Computed values

PET-OMat-S (machine-learned potential) predicts that Mo4Cr (I4/m) has a mean atomic volume of 15.0 Å³ per atom. PET-OMAD-S (machine-learned potential) gives InGeP (P63mc) a mean atomic volume of 21.3 Å³ per atom. r2SCAN predicts that HfSi4C4Sn (Cm) has a mean atomic volume of 13.9 Å³ per atom. r2SCAN predicts that Cs2UI6 (Fm-3m) has a mean atomic volume of 48.3 Å³ per atom. AM05 predicts that Co7Al (Fm-3m) ((001)-plane biaxial strain: +2.25%) has a mean atomic volume of 10.6 Å³ per atom. Experimentally, C22H14N2 (P21/c) at ambient pressure has a volume of 9.59 Å³/atom (293 K, diffraction). PET-MAD-S 1.6+D3(BJ) (machine-learned potential) gives C22H14N2 (P21/c) (6 GPa) a mean atomic volume of 7.4 Å³ per atom. PBEsol gives TiAlBr6 (R-3) a mean atomic volume of 25.1 Å³ per atom. GFN1-xTB (tight binding) gives GaAlPAs (Pmm2) ((100)-plane biaxial strain: +0.75%) a mean atomic volume of 22.4 Å³ per atom. PET-OMat-S (machine-learned potential) gives NaPdSb (P63/mmc) a mean atomic volume of 20.4 Å³ per atom. rVV10 predicts that C8O4Te2 (Pnnm) has a mean atomic volume of 16.0 Å³ per atom. SevenNet-l3i5 (machine-learned potential) gives Ni2Pd4Cu3In3 (P3m1) a mean atomic volume of 15.1 Å³ per atom. Measurements on unstrained BeO (P42/mnm) find a volume of 6.97 Å³/atom (diffraction). r2SCAN gives β-beryllia (-1% strain applied along the [100] axis) a mean atomic volume of 7.1 Å³ per atom. PBEsol predicts that CoAgInSb (Pmn21) has a mean atomic volume of 18.8 Å³ per atom. optB86b-vdW predicts that ZrCo5 (F-43m) has a mean atomic volume of 12.3 Å³ per atom. PBEsol gives NdNiAl2 (Cmcm) (-2% uniaxial strain along [001]) a mean atomic volume of 18.2 Å³ per atom. HSE06 predicts that Pb2TiO4 (I4/mmm) has a mean atomic volume of 14.0 Å³ per atom.